Simulation summary

Task: estimate the r2SCAN meta-GGA result for the (0 0 1) facet of orthorhombic NbWTi2O8 [Immm, no. 71] (10.2 Å thick film).
Answer: computed band gap 0.00 eV

Q: What does GGA-PBE give for the (1 1 0) facet of tetragonal FeNiZnSn [P4mm, no. 99] (4.3 Å thick film)?
A: The computed band gap is 0.00 eV.

Q: What does GGA-PBEsol give for cubic Pb2AlTaO6 [Fm-3m, no. 225]?
A: The computed band gap is 2.62 eV.

Q: What does HSE06@PBE give for the (100) surface of Cs2S3 [Cmc21] (11.4 Å film)?
A: The computed band gap is 2.50 eV.

Task: estimate the GGA-PBE result for the (0 0 1) facet of orthorhombic TaW2Si6 [Fmmm, no. 69] (20.7 Å thick film).
Answer: computed band gap 0.00 eV

Q: What does r2SCAN meta-GGA give for the (11-20) surface of Al3As2Sb [P3m1] (8.3 Å film)?
A: The computed band gap is 1.25 eV.

Task: estimate the HSE06@PBE result for the (11-20) facet of trigonal InAlSb2 [P3m1, no. 156] (8.9 Å thick film).
Answer: computed band gap 1.50 eV

Task: estimate the B3PW91 result for rhombohedral K4CdAsP [R3m, no. 160].
Answer: computed band gap 1.82 eV

Q: What does DFT-LDA give for the (10-10) facet of alpha-Sc (17.2 Å thick film)?
A: The computed band gap is 0.00 eV.
In experiments on bulk Sc (P63/mmc), the band gap is 0 eV (a metal, no gap).

Q: What does WC give for the (110) surface of Ru2GaAl [P4/mmm] (8.4 Å film)?
A: The computed band gap is 0.00 eV.

Task: estimate the HSE06 hybrid DFT result for the (1 1 0) facet of cubic Na3Bi [Fm-3m, no. 225] (10.8 Å thick film).
Answer: computed band gap 0.22 eV
In experiments on Na3Bi (6-layer polytype, P63/mmc), the band gap is 0.07 eV (film, 3 layers, 4.5 K, scanning tunnelling spectroscopy).

Q: What does GGA-PBEsol give for the (100) surface of Hf4CN [Cmmm] (7.5 Å film)?
A: The computed band gap is 0.00 eV.